DFT results

[r2SCAN+rVV10] AsGaNaRh2 (I4mm): density = 7.13 g/cc, energy relative to competing phases = 76 meV/atom, atomization energy per atom = 4.34 eV/atom, electronic density of states at the Fermi level N(EF) = 0.42 per eV per atom
[PBE] Lu3S4 (I-43d): magnetization M = 0.0 μB/atom
[r2SCAN+U+rVV10] RbMoBr3 (C2/c): magnetization M = 0.0 μB/atom
[r²SCAN] FeH2O4Sc (Fdd2): cell volume per atom = 9 Å^3/atom
[r2SCAN+rVV10] Sb2SnTe4 (R-3m): density = 6.37 g/cc, energy relative to competing phases = 1 meV/atom, atomization energy per atom = 2.90 eV/atom; vs experimental value: density 6.493 g/cm³ (trigonal, calculated from lattice parameters)
[r²SCAN] Na2VSiO5 (P4/nmm): cell volume per atom = 12 Å^3/atom
[HSEsol] Cd2GeSe4 (I-4): formation energy = -0.5 eV/atom
[r²SCAN] BiGeLa (Cmcm): density = 8.09 g/cc, energy relative to competing phases = 53 meV/atom, atomization energy per atom = 4.19 eV/atom, electronic density of states at the Fermi level N(EF) = 0.29 per eV per atom
[PBE] BaCaFe4O8 (P-31m): magnetization M = 0.0 μB/atom
[r²SCAN] ClEu4HN2 (R-3m): formation energy = -1.4 eV/atom
[r²SCAN] CrIrO6Sr2 (I4/m): largest atomic magnetic moment = 2.15 μB, saturation magnetic polarisation Js = 0.10 T, magnitude of the spin polarisation of the Fermi-level density of states = 100 %, ferromagnetic stabilization energy relative to the lowest competing magnetic order = 36 meV per magnetic atom
[r²SCAN] CaO9Ti4 (P4): formation energy = -3.2 eV/atom
[r2SCANh] Ba3Ge2Li4N6 (C2/m): calculated bandgap energy = 3.0 eV
[r2SCAN+U] Fe3AsO6 (P1): cell volume per atom = 10 Å^3/atom
[r²SCAN] Cr2H11N5 (P1): formation energy = -0.4 eV/atom
[r²SCAN] HfN2Zn (Pna21): density = 8.44 g/cc, energy relative to competing phases = 56 meV/atom, atomization energy per atom = 5.47 eV/atom
[r2SCAN+rVV10] NbO4V (I41/a): density = 5.24 g/cc, energy relative to competing phases = 12 meV/atom, atomization energy per atom = 6.70 eV/atom, electronic density of states at the Fermi level N(EF) = 0.03 per eV per atom
[r2SCAN+rVV10] AuRbSe (Cmcm): strongest IR peak position = 222 1/cm, IIR of the most intense line = 48 km/mol per formula unit, ΣI_IR/V (all modes) = 1.61 km/mol per Å³, fraction of the total IR intensity in the strongest line = 32 %, highest zone-centre vibrational wavenumber excluding the longitudinal-optical (LO) shift = 235 1/cm
[r²SCAN] Bi2O7Si2 (P21/m): r2SCAN electronic dielectric constant = 3.96
[r2SCAN+rVV10] BP2Rb3 (C2/c): cell volume per atom = 32 Å^3/atom; vs experimental value: volume 32.33 Å³/atom (diffraction)
[HSE06] LaIrH6 (R-3m): calculated Eg (direct) = 3.30 eV
[PBE] BaO6PbTi2 (I4mm): formation energy = -2.7 eV/atom
[PBE] Al3Dy3IrSi2 (P-62m) (remark: 4f moments left out): magnetization M = 0.0 μB/atom
[r2SCAN+rVV10] CaEuO2 (R-3m): cell volume per atom = 15 Å^3/atom